First-principles data

Q: What does r2SCAN+rVV10 give for ZrPbCl2 (P-3m1)?
A: The mean atomic volume is 25.1 Å³ per atom.

Task: estimate the DFT-r2SCAN result for GaTi2Li (Fm-3m).
Answer: total magnetic moment per atom 0.00 μB/atom

Q: What does DFT-r2SCAN give for MoScBiO6 (Pca2_1)?
A: The calculated band gap is 2.50 eV.

Task: estimate the DFT-r2SCAN result for Ga2CaS4 (Cccm).
Answer: CBM effective mass 0.52 m₀

Task: estimate the DFT-HSE06 result for GaCuSi2As4 (P-42c).
Answer: ΔHf -0.20 eV per atom

Task: estimate the r2SCAN+rVV10 result for BeP2O6 (C222_1).
Answer: ΔHf -2.52 eV per atom

Q: What does DFT-PBEsol give for Ti4ZnInC2 (P-6m2)?
A: The ρ(300 K) is 26.3 micro-ohm cm.

Task: estimate the r2SCAN+rVV10 result for BaAlGe (P63/mmc).
Answer: mean atomic volume 28.0 Å³ per atom

Q: What does DFT-HSE06 give for NbSrO2N (Ima2)?
A: The total magnetic moment per atom is 0.00 μB/atom.

Q: What does a learned potential, on a structure that the potential relaxed and DFT didn't give for ZnBe2Pt2Ir (P4/mmm)?
A: The mean atomic volume of the structure optimised with a machine-learned potential and not with DFT is 11.91 Å³ per atom, the formation energy from a machine-learning potential on its own relaxed structure without DFT relaxation is -0.651 eV per atom and the machine-learned force field energy above the hull of competing phases (MLFF-optimised geometry, not optimised by DFT) is 40 meV per atom.

Task: estimate the r2SCAN with spin-orbit coupling result for Sn2AgLiTe3 (R3m).
Answer: r2SCAN Rashba coefficient αR at the CBM 0.75 eV Å, single-axis share of the spin texture at the conduction band minimum in r²SCAN 50 %, r2SCAN overall share of conduction-band-edge spins along a single axis 50 % and ΔE_valley (VBM, r2SCAN) 0.000 meV

Task: estimate the HSE06+D3 result for beta-HgI2.
Answer: mean atomic volume 37.4 Å³ per atom
In the lab, HgI2 (Cmc21) shows a volume of 40.75 Å³/atom (diffraction).

Task: estimate the DFT-PBEsol result for ZrCu2P2 (P-3m1).
Answer: resistivity of a square wire of width 8 nm at 300 K 43.5 micro-ohm cm

Q: What does DFT-r2SCAN give for BiYPbSe4 (P2/m)?
A: The mean atomic volume is 30.6 Å³ per atom.

Q: What does r2SCAN+rVV10 give for zircon-type LuPO4?
A: The mass per unit volume is 6.58 g/cm3, the ΔE vs. competing phases is -196 meV per atom and the E_coh is 6.57 eV per atom.
Experiment gives it a density of 6.53 g/cm³.

Q: What does r2SCAN+rVV10, from the optical spectrum give for Lu4NH4 (P-3m1)?
A: The ħω_p (Drude) is 2.70 eV.